DFT results

Li2CuO2 (lithium cuprate) in C2/m, #12 by r2SCAN => maximum local magnetic moment 0.64 μ_B, magnetisation μ_0M 0.00 T, magnetic energy difference ΔE = E_other − E_FM (lowest-energy other order) -7 meV per magnetic atom [observed: Li2CuO2 (Immm): saturation moment per atom = 0.198 μB (single crystal, in a saturating field, 1.45 K, pulsed-field magnetization to 60 T); Li2CuO2 (orthorhombic Immm): ordered moment = 0.96 μB (for Cu, powder neutron diffraction)]
Cs2PtH6 in Fm-3m by r2SCAN+rVV10 => total magnetic moment per atom 0.00 μ_B/atom
W3P2S2 in R3m, #160 by r2SCAN => E_f -0.60 eV atom⁻¹
Th2O2Te3 in P4mm, #99 by r2SCAN+rVV10 => atomic volume 25.7 Å^3/atom
TiZnCu2Te4 in Pmn21, #31 by HSE06 with spin-orbit coupling => theoretical band gap 1.14 eV
Rh2MnTh in Fm-3m, #225 by r2SCAN => E_f -0.60 eV atom⁻¹
SnMoTa2 in P42/mmc, #131 by r2SCAN => total magnetic moment per atom 0.00 μ_B/atom
In4NiCa in Cmcm, #63 by r2SCAN => electrical resistivity due to phonon scattering at 300 K in the direction of highest conductivity, calculated with r²SCAN 9.79 μΩ-cm, ratio of the largest to the smallest principal resistivity calculated with r2SCAN 2.2, resistivity due to phonon scattering at 77 K, calculated with Ziman's formula 2.84 μΩ-cm, r2SCAN relative temperature coefficient of the electron-phonon resistivity, d(ln ρ)/dT, at 300 K 0.347 % per K, Drude relaxation time at 300 K (r2SCAN) 13.3 fs, r2SCAN plasma frequency 5.10 eV
TaRbS3 in P63mc, #186 by r2SCAN+rVV10 => density 4.67 g/cm3, formation energy with respect to competing phases 9 meV per atom, atomisation energy per atom 4.99 eV atom⁻¹
Bi2Te3-type indium(III) telluride by rev-vdW-DF2 => density 6.61 g/cm3, formation energy with respect to competing phases 15 meV per atom, N(E_F) 0.24 per eV per atom [observed: In2Te3 (F-43m): density = 5.798 g/cm³ (X-ray)]
BiBO3 (bismuth orthoborate) in R-3c, #167 by HSE06 => total magnetic moment per atom 0.00 μ_B/atom
Mo2N (dimolybdenum nitride) in P63/mmc, #194 by r2SCAN => density 9.48 g/cm3, formation energy with respect to competing phases 19 meV per atom, atomisation energy per atom 5.69 eV atom⁻¹, N(E_F) 0.80 per eV per atom [observed: Mo2N (phase not stated): density = 9.46 g/cm³]
InBiSe2 in R-3m, #166 by r2SCAN => atomic volume 28.7 Å^3/atom
CdAgBr3 in R3c, #161 by HSE06 => theoretical minimum direct band gap 2.20 eV, density 5.42 g/cm3, formation energy with respect to competing phases 49 meV per atom
Li2PbS2 in P-3m1 by perturbation theory for the dielectric response (r2SCAN) => optical dielectric constant entering the Fröhlich polaron model 6.27
PtRhHfLi in F-43m, #216 by PBEsol => atomic volume 15.1 Å^3/atom
NpB2C in R-3m, #166 by r2SCAN => E_f -0.51 eV atom⁻¹
LiLuRh2 in Fm-3m by PBEsol => E_f -0.48 eV atom⁻¹
In7Ti in Amm2, #38 by r2SCAN => density 7.11 g/cm3, atomisation energy per atom 2.73 eV atom⁻¹, N(E_F) 0.445 per eV per atom
ReWTe2 in P-6, #174 by r2SCAN+rVV10 => transport spin polarization (negative if minority spins dominate) 62 %, root-mean-square Fermi speed ⟨v_F²⟩^(1/2) 1.89 10⁵ m/s, minimum directional plasma frequency 0.39 eV, resistivity × mean free path (ρλ) 91.3 10⁻¹⁶ Ω m², ρλ along the best axis 36.3 10⁻¹⁶ Ω m², highest ρλ among the transport axes 376.9 10⁻¹⁶ Ω m²
MgRb2GeBr6 in P21, #4 by HSE06 => theoretical band gap 3.14 eV
KLiN2O6 in P-4, #81 by r2SCAN, of the electrons alone, at long wavelengths => optical refractive index 1.435, double refraction 0.045
Cs3H(SH)2 in P4/n by r2SCAN+rVV10 => density 3.75 g/cm3, formation energy with respect to competing phases 49 meV per atom, atomisation energy per atom 2.73 eV atom⁻¹
HfNiS2 in P-3m1, #164 by r2SCAN+rVV10 => total magnetic moment per atom 0.00 μ_B/atom